Simulation summary

[WC] PbZrBa₂O₆ [No. 225] (remark: doubtful): hole conductivity effective mass (directional harmonic mean) = 1.248 m0
[LAK] L10 NiFe [P4/mmm], +0.75% uniaxial strain along [001]: net magnetization = 1.80 μB per atom; vs measured: unstrained Fe0.5Ni0.5 (alloy, Fm-3m): saturation moment per atom = 1.56 μB (single crystal, 300 K, disordered, volume magnetization)
[r2SCAN] SnSi2Ge3 [P3m1]: atomic volume = 23.7 Å³/atom
[SevenNet-0 (machine-learned potential)] ordered Ta₀.₈Nb₀.₂C [No. 166]: atomic volume = 11.3 Å³/atom
[MACE-MPA-0 (machine-learned potential)] WMo₂N₃ [No. 36]: bulk modulus B_0 = 431 GPa
[RPBE] tetragonal HfSrO₃: computed minimum vertical band gap = 4.034 eV; vs measured: HfSrO3 (Pnma): band gap = 6.1 eV (film, spectroscopic ellipsometry)
[PBE] SrTiO3 [Amm2]: lowest zone-center optical phonon frequency (negative if imaginary) = -45.10 cm-1, average high-frequency dielectric constant = 5.910, long-wavelength index of refraction (isotropic average) = 2.431; vs measured: SrTiO3 (Pm-3m): refractive index = 2.3853 (at 640 nm); SrTiO3 (perovskite, Pm-3m): electronic permittivity = 5.2
[MACE-MPA-0 (machine-learned potential)] Li₄Ag₃NaS₄ [No. 215]: polycrystalline P-wave velocity = 4.189 km/s, v_t (polycrystal) = 2.050 km/s, θ_D from elastic constants = 258.1 K
[EAM (force field)] Co₈Ta₃Ti [No. 156]: lowest zone-center optical phonon frequency (negative if imaginary) = 55.46 cm-1
[LDA] CrKSe₂ [No. 160], in the KTiSe₂ lattice: net magnetization = 0.75 μB per atom; vs measured: unstrained CrKSe2 (R-3m): saturation moment per atom = 0.6825 μB (in a saturating field, 2 K, vibrating-sample magnetometry)
[GFN1-xTB (tight binding)] CSi2 [C2/m], -1.6% biaxial strain in the (100) plane: atomic volume = 14.1 Å³/atom
[PBE] ordered ZnS₀.₄Se₀.₄Te₀.₂ [No. 160], (10-10) plane strained biaxially by +0.8%: c = 49.99 Å, density ρ = 4.768 g/cm^3, mean NN distance = 2.434 Å, minimum first-shell distance around S = 2.352 Å, longest S–X distance (X = first-shell neighbor) = 2.446 Å, out-of-plane strain normal to (10-10) = -0.599 %
[PBE] cubic diamond (C), (110) plane strained biaxially by +3%: computed minimum vertical band gap = 4.802 eV; vs measured: unstrained C (Fd-3m): smallest direct gap = 7.3 eV (ultraviolet reflectance with Kramers-Kronig analysis)
[r2SCAN+D3(BJ)] HgI [No. 186]: atomic volume = 38.4 Å³/atom; vs measured: HgI (I4/mmm): volume = 35.39 Å³/atom (diffraction)
[GW (G₀W₀@PBE)] ordered In₀.₅Al₀.₅P [No. 115]: computed minimum vertical band gap = 2.474 eV; vs measured: In0.5Al0.5P (zincblende random alloy, F-43m): smallest direct gap = 2.6 eV (film, low-temperature optical absorption)
[HSE06@PBE] InAlSb2 [Cm], +1.5% biaxial strain in the (010) plane, other dimensions held: computed minimum vertical band gap = 0.882 eV
[PET-MAD-S 1.6 (machine-learned potential)] ordered Sn₀.₁₂₅Ge₀.₇₅Si₀.₁₂₅ [No. 156], +1.5% [0001] uniaxial strain: total energy per atom referenced to zero strain = 2.090 meV/atom, uniaxial stress (tension positive) = 1.796 GPa
[PBEsol] Ge₅Si₉ [No. 160], (0001) plane strained biaxially by -1.5%: lattice parameter a = 3.837 Å, c = 67.18 Å, density ρ = 3.583 g/cm^3, mean NN distance = 2.360 Å, minimum first-shell distance around Ge = 2.365 Å, longest Ge–X distance (X = first-shell neighbor) = 2.399 Å
[LDA] Ga₂CS [No. 156], (10-10) plane strained biaxially by +3.6%: atomic volume = 16.3 Å³/atom
[AM05] YSc₂N₃ [No. 139]: N(E) within ~0.2 eV of E_F = 0.027 states/eV per atom
[HSE06@PBE] ordered AlP₀.₅As₀.₅ [No. 160]: computed electronic band gap = 2.05 eV
[PET-OMat-S (machine-learned potential)] Re₂MoTi [No. 225], (110) plane strained biaxially by -1%: atomic volume = 15.1 Å³/atom
[SevenNet-l3i5 (machine-learned potential)] Ca3Ga [Fm-3m] (remark: without LO-TO splitting): ω_max(Γ) = 176 cm-1
[PBE0@PBE] Ir₂Se₃ [No. 60], (001) plane strained biaxially by -1.5%: computed electronic band gap = 1.72 eV
[PBEsol] FeIrCTe [No. 31]: N(E) within ~0.2 eV of E_F = 0.590 states/eV per atom, maximum site-projected spin moment = 1.303 μ_B
[LAK] ordered MoS₀.₅Se₁.₅, sheet, +1.5% uniaxial strain along the shortest lattice vector: computed electronic band gap = 1.72 eV
[PET-OMat-S (machine-learned potential)] Al₂GaN₃ [No. 156], (11-20) plane strained biaxially by +2%: total energy per atom referenced to zero strain = 11.14 meV/atom, direction-averaged in-plane stress σ_ip (positive for tension) = 7.939 GPa
[GFN1-xTB (tight binding)] SnGeSi [No. 44], +2% [100] uniaxial strain: atomic volume = 26.1 Å³/atom
[PBEsol] ordered Ge₀.₅Si₀.₅OS [No. 5]: lowest zone-center optical phonon frequency (negative if imaginary) = 69.90 cm-1
[SevenNet-0 (machine-learned potential)] TaAs [No. 109]: bulk modulus B_0 = 161 GPa
[PBE] GaZrSrSb [No. 38]: atomic volume = 27.6 Å³/atom
[PBEsol] PdFe₂Ru [No. 123], +1.5% (100) biaxial strain, out-of-plane dimension fixed (remark: not the ground state): net magnetization = 1.78 μB per atom